crystal & symmetry & system & theory & remark & result & experiment \\
\hline
O₆RuSr₃ & C2/m, no. 12 & -0.5% uniaxial strain along [100] & r²SCAN & - & net spin moment 0.20 μB/atom & - \\
ZrAgSn & P-62m & - & HSE & doubtful & DOS within ~0.2 eV of EF 0.418 states/eV per atom & - \\
Li₄S₆SiSn & P1, no. 1 & +3% uniaxial strain along [100] & r2SCANh & - & calculated energy band gap 3.51 eV & - \\
NaSr2Fe2N3 & C2/c & -4.5% uniaxial strain along [100] & mTASK & - & largest on-site spin moment 2.972 Bohr magnetons & - \\
KCdCO3H & P-6m2 & on the lattice of KCdCO3F & SCAN & - & calculated direct gap Eg,dir 2.059 eV & - \\
Co₃Cu₂NiPd₂ & P4̄m2, no. 115 & - & PBEsol+SOC & - & net spin moment 0.80 μB/atom & - \\
FeCo2Ga & Fm-3m & at 4.5 GPa & r²SCAN & - & net spin moment 1.28 μB/atom & FeCo2Ga (Fm-3m) at ambient pressure: saturation moment per atom 1.292 μB \\
Ge₂S₄SnTe₂ & Cm, no. 8 & on the lattice of Ti2SnS4Te2 & MS-PBEl & - & DOS within ~0.2 eV of EF 0.246 states/eV per atom & - \\
Al₆O & R3̄m, no. 166 & - & GGA-PBEsol & - & minimum optical phonon frequency ω_min at the Γ point (imaginary modes negative) 74.45 cm⁻¹ & - \\
CaMn₂P₂ & I4/mmm, no. 139 & +1% biaxial strain in the (001) plane & TM & - & DOS within ~0.2 eV of EF 0.663 states/eV per atom; spin polarisation of the electronic states near the Fermi level -48.86 %; largest on-site spin moment 1.158 Bohr magnetons & unstrained CaMn2P2 (P-3m1): ordered moment 4.2 μB (single crystal, for Mn, 6 K, single-crystal neutron diffraction) \\
Ag₈TaZr & C2/m, no. 12 & - & GGA-PBEsol & - & compression modulus 132 GPa & - \\
O₄PSc & P6₂22, no. 180 & - & HSE & - & volume per atom 17.8 Å^3/atom & O4PSc (I41/amd): volume 10.50 Å³/atom (diffraction) \\
Ag₂CuFr₃Sb₂ & C2/m, no. 12 & - & PET-MAD-S 1.6 (machine-learned potential) & - & formation energy from the elements -0.32 eV per atom & - \\
C6Br2N4S2 & P21/c & at 6 GPa & r2SCAN+D3(BJ) & - & calculated direct gap Eg,dir 1.016 eV & - \\
La₆O₆PSb & Cm, no. 8 & - & r²SCAN & - & conduction-band effective mass 0.77 m_e & - \\
FeMnSe₂ & P4̄m2, no. 115 & - & PBEsol+SOC & - & DOS within ~0.2 eV of EF 0.692 states/eV per atom; largest on-site spin moment 2.023 Bohr magnetons; max. abs. orbital moment on a single atom 0.051 Bohr magnetons & - \\